With PBE+D3(BJ), we obtain for Ga2TeSe [R3m, #160] (at 3 GPa) a lattice constant a of 3.865 Å, a lattice constant c of 23.28 Å, a density of 5.724 g/cm³, a mean distance to the nearest neighbour of 2.478 Å, a shortest distance from Ga to its first shell of neighbours of 2.405 Å and a longest distance from Ga to its first shell of neighbours of 2.605 Å. With LDA, we obtain for MoVSe4 [P-6m2] (remark: doubtful: it includes the strain energy of another functional's geometry) a formation energy of -0.71 eV/atom. Calculations on NiMnP [P-62m, #189] with r2SCAN yield a density of states within about 0.2 eV of the Fermi level of 0.587 states/eV per atom, a spin polarisation near the Fermi level of -24.55 % and a largest spin moment on one atom of 3.272 μB. Calculations on RuHfSi [F-43m, #216] with r2SCAN yield a volume of 18.0 Å³/atom. Calculations on a 2D form of Ti2S3Se with r2SCAN+SOC yield an ionization potential of 5.69 eV. With LDA, we obtain for 1T-TiS2 (+1% biaxial strain in the (0001) plane) a volume of 17.6 Å³/atom. Experimentally, unstrained TiS2 (P-3m1) has a volume of 18.96 Å³/atom (diffraction). With PBEsol, we obtain for 3C-SiC [F-43m] a static dielectric constant of 10.4. In the lab, it shows a static permittivity of 10 (3C). With LDA, we obtain for PtZnAl4 [I422] (+1.6% uniaxial strain along [001]) a density of states within about 0.2 eV of the Fermi level of 0.355 states/eV per atom, an energy relative to the unstrained cell of 1.905 meV/atom and a uniaxial stress, positive in tension of 2.397 GPa. Calculations on MoW2Nb2 [Cm, #8] (+3% biaxial strain in the (001) plane, other dimensions held) with PET-OMat-S (machine-learned potential) yield an energy relative to the unstrained cell of 45.16 meV/atom and a mean in-plane stress, positive in tension of 13.49 GPa. Calculations on stumpflite (PtSb) with LDA (VWN) yield a density of states within about 0.2 eV of the Fermi level of 0.480 states/eV per atom. Calculations on TiLi2O3 [C2/c, #15] (on the lattice of Li2ZrO3) with LDA yield an electron effective mass of 1.10 m_e. With r2SCAN, we obtain for β-HgS (on the lattice of CdS) a calculated band gap of 0.00 eV. In the lab, HgS (F-43m) shows an optical gap of 0.54 eV (film, absorption edge from transmission and reflection). Calculations on CrNb2Se4 [C2/m, #12] with PBEsol (remark: doubtful) yield a lattice constant a of 13.32 Å, a lattice constant b of 3.341 Å, a lattice constant c of 6.240 Å, a density of 7.326 g/cm³, a mean distance to the nearest neighbour of 2.477 Å and a β of the conventional cell of 115.3 °. Experimentally, it has a = 14.03, b = 3.481, c = 6.28 Å (diffraction, on the paper's own axes). With PET-OMAD-S (machine-learned potential), we obtain for Cd5MgAs4 [P-42m, #111] a volume of 25.1 Å³/atom. With revPBE, we obtain for Bi4Te3SSe2 [Pm, #6] a calculated smallest direct gap of 0.642 eV. With LDA, we obtain for NiRuGeSi [Pmn21, #31] a volume of 13.0 Å³/atom.